DFT results

AgAuF4 (silver tetrafluoroaurate) (space group I4/mcm) by PET-MAD-S 1.6 (machine-learned potential) -> ΔHf -1.3 eV per atom
Mg2La12InPb (space group P1) by DFT-r2SCAN -> ΔHf -0.2 eV per atom
Pt4GeSi3 (space group Pm) by DFT-PBEsol -> ΔHf -0.7 eV per atom
HfMn2 (space group P63/mmc) by DFT-PBE (remark: doubtful: it includes the strain energy of another functional's geometry) -> ΔHf -0.3 eV per atom; vs measured: formation enthalpy -60.9 kJ/mol (powder, high-temperature direct synthesis calorimetry)
FePTe3 (space group R-3) by rev-vdW-DF2 -> ΔHf 0.0 eV per atom
Fe2Pt8Co5Ni (space group I-42m) by DFT-PBE -> ΔHf -0.1 eV per atom
InGaP2 (space group P3m1) by DFT-PBE -> ΔHf -0.3 eV per atom
Ta2NbVO10 (space group Pm) by DFT-PBE -> ΔHf -2.6 eV per atom
LaYAl6 (space group P-6m2) by DFT-PBE -> ΔHf -0.4 eV per atom
LiBeP (space group P4/nmm) by PBE+D3(BJ) (remark: doubtful: it includes the strain energy of another functional's geometry) -> ΔHf -0.6 eV per atom
Al3PAsSb (space group P3m1) by DFT-PBEsol -> ΔHf -0.3 eV per atom
orthorhombic magnesium silicon nitride (space group Pna21) by DFT-r2SCAN (remark: doubtful: it includes the strain energy of another functional's geometry) -> ΔHf -1.3 eV per atom
Ca10ZnCdO12 (space group C2/m) by DFT-r2SCAN -> ΔHf -2.9 eV per atom
LuPtSn (space group P-62m) by PET-OMAD-S (machine-learned potential) -> ΔHf -1.1 eV per atom
Pt2Pd2Se4TeS3, freestanding sheet by MS2 (remark: doubtful: it includes the strain energy of another functional's geometry) -> ΔHf -0.2 eV per atom
LaCuOSe (lanthanum copper oxyselenide) (space group P4/nmm) by vdW-DF-C09 -> ΔHf -2.1 eV per atom
BaPbGe2 (space group C2/m) by DFT-r2SCAN -> ΔHf -0.3 eV per atom
HfTiN (space group Pmn21) by PET-OMat-S (machine-learned potential) -> ΔHf -1.3 eV per atom
Ti2Co2NiSi4 (space group P3m1) by DFT-PBEsol -> ΔHf -0.4 eV per atom
SnGeO4 (space group Cmmm) by DFT-PBEsol -> ΔHf -1.7 eV per atom
CdZnSe2 (space group Cm) by SevenNet-0 (machine-learned potential) -> ΔHf -0.7 eV per atom
α-quartz silica (space group P3221) by DFT-PBEsol -> ΔHf -2.9 eV per atom; vs measured: formation enthalpy -910.94 kJ/mol (alpha quartz)
NaGaF4 (space group Cmcm) by DFT-r2SCAN -> ΔHf -3.0 eV per atom
TaNbRu2 (space group P4/mmm) by DFT-r2SCAN -> ΔHf -0.3 eV per atom